BaZnO2 (P3221): theory against experiment

Volume: expt.: 16.84 Å³/atom (diffraction); 17.00 Å³/atom (diffraction) | calculated: r2SCAN+rVV10 16.58 Å³/atom; HSE 16.82 Å³/atom